First-principles data

monoclinic AgGeSiAs3 (space group Cm, no. 8); HSE06; atomic volume 23.1 Å3/atom
monoclinic ordered ZnGeAs0.5P1.5 (space group C2, no. 5); HSE06; atomic volume 20.7 Å3/atom
monoclinic CuNi2O4 (space group C2/m, no. 12); r²SCANh; atomic volume 9.7 Å3/atom
tetragonal Sr3MnTiO7 (space group I4mm, no. 107); r²SCAN+U; atomic volume 12.5 Å3/atom
Be16Si16As31N (space group C2); r²SCANh; atomic volume 18.4 Å3/atom
trigonal kalsilite (KAlSiO4); r²SCAN+rVV10; atomic volume 14.2 Å3/atom; vs experimental value: volume = 14.32 Å³/atom (diffraction)
312 MAX phase Hf3SnC2; r2SCAN; atomic volume 15.7 Å3/atom
trigonal Zr16O (space group P3m1, no. 156), no spin; r2SCAN; atomic volume 22.9 Å3/atom
tetragonal TmHfN2 (space group P4/mmm, no. 123); r2SCAN; atomic volume 12.4 Å3/atom
orthorhombic Nb2Pd3Se8 (space group Pbam, no. 55); r²SCAN+rVV10; atomic volume 22.3 Å3/atom
Hf3Co2Si3 (space group Cmcm); r2SCAN; atomic volume 15.0 Å3/atom
orthorhombic CaZnO2 (space group Pnma, no. 62); r²SCANh; atomic volume 11.8 Å3/atom
tetragonal Rb2HgSnS4 (space group I-4, no. 82), no spin; HSE06; atomic volume 31.1 Å3/atom
monoclinic Hg24Cd7MoSe32 (space group Cm, no. 8); r²SCAN+rVV10; atomic volume 28.9 Å3/atom
orthorhombic AgPtAsS2 (space group Cmc21, no. 36); r²SCAN+rVV10; atomic volume 19.1 Å3/atom
orthorhombic LaIrCu (space group Imma, no. 74); r2SCAN; atomic volume 18.3 Å3/atom